Simulation summary

rVV10 run on AlN (P-6m2) (remark: without LO-TO splitting) finished: highest phonon wavenumber at q = 0 (without LO–TO splitting) = 838 1/cm; vs experimental value: AlN (F-43m): highest zone-centre phonon = 646 cm⁻¹ (film, infrared spectroscopic ellipsometry)
GW (G0W0@PBE) run on diamond (carbon), at 6 GPa finished: calculated smallest direct gap = 7.404 eV; vs experimental value: C (diamond, Fd-3m) at ambient pressure: smallest direct gap = 7.4 eV (300 K)
PET-OMAD-S (machine-learned potential) run on PtCoO2 delafossite finished: volume per atom = 10.1 Å³ per atom
GGA-PBE run on RuNi3Si4 (No. 6), under biaxial strain of +1% in the (001) plane finished: density of states N(E) averaged over approximately E_F ± 0.2 eV = 0.238 states/eV per atom, strain energy E_s = 2.388 meV atom⁻¹, average in-plane stress (σ_xx + σ_yy)/2 (tensile > 0) = 2.964 GPa
MACE-MPA-0 (machine-learned potential) run on BaCa2PbO (No. 123) finished: formation energy = -1.47 eV/atom
GGA-PBE run on Al3P2As (No. 156) (remark: without LO-TO splitting) finished: highest phonon wavenumber at q = 0 (without LO–TO splitting) = 427 1/cm
GGA-PBEsol run on cubic CsPbBr3 (Pm-3m), +3% uniaxial strain along [110], other dimensions held finished: reciprocal of the direction-averaged inverse hole effective mass = 0.149 m_e, strain energy E_s = 3.311 meV atom⁻¹, uniaxial stress (tension positive) = 0.908 GPa; vs experimental value: unstrained CsPbBr3 (Pnma): hole mass = 0.26 m_e (angle-resolved photoelectron spectroscopy)
PW91 run on C5Si7 (P3m1) finished: density of states N(E) averaged over approximately E_F ± 0.4 eV = 0.186 states/eV per atom
GGA-PBEsol run on lanthanum tantalate (No. 115), lattice parameters set to LuTaO4 values finished: average electron effective mass = 0.73 m_e
r²SCAN+D3(BJ) run on Al6P2As3Sb (No. 8) (remark: doubtful) finished: reciprocal of the direction-averaged inverse hole effective mass = 0.309 m_e
PET-MAD-S 1.6 (machine-learned potential) run on Ca2Sc2CAs2 (No. 187) finished: lowest zone-center optical phonon frequency (negative if imaginary) = 71.44 1/cm
LAK run on Pb2TiSnO6 (No. 99) finished: average electron effective mass = 0.87 m_e
SevenNet-l3i5 (machine-learned potential) run on NbMoCN (P3m1) finished: lowest zone-center optical phonon frequency (negative if imaginary) = 47.14 1/cm
GGA-PBE run on rock-salt TaC (Fm-3m), +1.5% uniaxial strain along [001] finished: calculated E_gap = 0.00 eV
PET-MAD-S 1.6 (machine-learned potential) run on Ge2Sb2Se2Te3 (No. 8) finished: volume per atom = 30.3 Å³ per atom
SevenNet-0 (machine-learned potential) run on paraelectric LiNbO3 (R-3c), +1% biaxial strain in the (0001) plane finished: strain energy E_s = 1.550 meV atom⁻¹, average in-plane stress (σ_xx + σ_yy)/2 (tensile > 0) = 2.194 GPa
GGA-PBE run on TaWC2 (No. 25), under biaxial strain of +1% in the (001) plane finished: density of states N(E) averaged over approximately E_F ± 0.2 eV = 0.636 states/eV per atom, average v_F = 3.607 10⁵ m/s, strain energy E_s = 4.843 meV atom⁻¹, average in-plane stress (σ_xx + σ_yy)/2 (tensile > 0) = 6.948 GPa
GGA-PBEsol run on calcium hexaboride (No. 221) finished: compression modulus = 153 GPa; vs experimental value: bulk modulus = 170 GPa (powder, synchrotron XRD in a diamond anvil cell at room temperature)
PBE+D3 run on Au5CuSn6 (No. 164) finished: density of states N(E) averaged over approximately E_F ± 0.4 eV = 0.335 states/eV per atom
GGA-PBEsol run on Nb3Zr2N5 (R-3m) finished: density of states N(E) averaged over approximately E_F ± 0.2 eV = 0.433 states/eV per atom
r²SCAN run on NaFeO2 (R-3m), -0.8% uniaxial strain along [0001] finished: net magnetic moment μ = 1.25 μB per atom
GFN1-xTB (tight binding) run on 6H-silicon carbide, initially P63mc finished: volume per atom = 11.3 Å³ per atom; vs experimental value: volume = 10.36 Å³/atom (6-layer polytype, diffraction)
PBE+D3(BJ) run on MoSSe (No. 187), under biaxial strain of +2% in the (0001) plane finished: strain perpendicular to the (0001) plane = -0.713 %
MACE-MPA-0 (machine-learned potential) run on Sc6FeTe2 (No. 189) finished: formation energy = -0.64 eV/atom
r²SCAN run on CoNiAu2Sn4 (No. 10) finished: formation energy = -0.13 eV/atom
LDA run on EuO (Fm-3m), -1% uniaxial strain along [111] finished: average v_F = 1.392 10⁵ m/s, maximum spin magnetic moment on a single atom = 6.663 Bohr magnetons; vs experimental value: unstrained EuO (rock salt, Fm-3m): ordered moment = 6.9 μB (for Eu)
rSCAN run on CrMoN2 (No. 187), lattice parameters set to TiMoN2 values finished: net magnetic moment μ = 0.90 μB per atom
r²SCAN+rVV10 run on WZrS2Te2 (No. 6) finished: density of states N(E) averaged over approximately E_F ± 0.4 eV = 0.284 states/eV per atom
PET-OMat-S (machine-learned potential) run on AgAl (P-6m2), -1.6% biaxial strain in the (0001) plane finished: volume per atom = 16.5 Å³ per atom; vs experimental value: unstrained AgAl (R-3m): volume = 17.18 Å³/atom (diffraction)
GGA-PBE run on B1 silver chloride finished: average electron effective mass = 0.27 m_e; vs experimental value: electron mass = 0.41 m_e (polaron)
GGA-PBE run on PbCdTe2 (No. 166) finished: theoretical density = 7.473 g cm⁻³, average distance from each atom to its closest neighbor = 3.129 Å, unit-cell parameter a = 4.492 Å, c = 21.93 Å, average nearest-neighbor distance at the 6-coordinate Te site = 3.175 Å
revPBE run on vacancy-ordered double perovskite Cs2TeCl6 (Fm-3m), -1.5% uniaxial strain along [110] (remark: doubtful) finished: reciprocal of the direction-averaged inverse hole effective mass = 2.111 m_e